Calculated properties

Formula & Space group & Method & Result & measured \\
\hline
Ta4C2SbP & P-6m2, No. 187 & DFT-r2SCAN & unscreened plasma energy of free electrons 4.76 eV; least unscreened plasma energy over polarisations 4.63 eV; lowest plasmon 21.51 eV; sunlight absorbed by an opaque piece 42 %; daylight through a 10 nm film 20 %; width of hyperbolic range 0.00 eV & - \\
YAl6Si18O2N30 & P1, No. 1 & DFT-r2SCAN & mean Bader basin volume (Y) 12.6 Å³; mean Bader basin volume (Al) 3.6 Å³; mean Bader basin volume (Si) 3.2 Å³; mean Bader basin volume (O) 13.6 Å³; mean Bader basin volume (N) 16.4 Å³ & - \\
RbAmTe4 & P4/nbm, No. 125 & r2SCAN+rVV10 & sizes of spin moments (with spin-orbit coupling, Am) 6.13 μB; net spin moment (with spin-orbit coupling) 6.10 μB per formula unit & - \\
CaFe5O7 & P2_1/m, No. 11 & r2SCAN+U & volume 10.8 Å³/atom & CaFe5O7 (Cmcm): volume 10.59 Å³/atom (diffraction) \\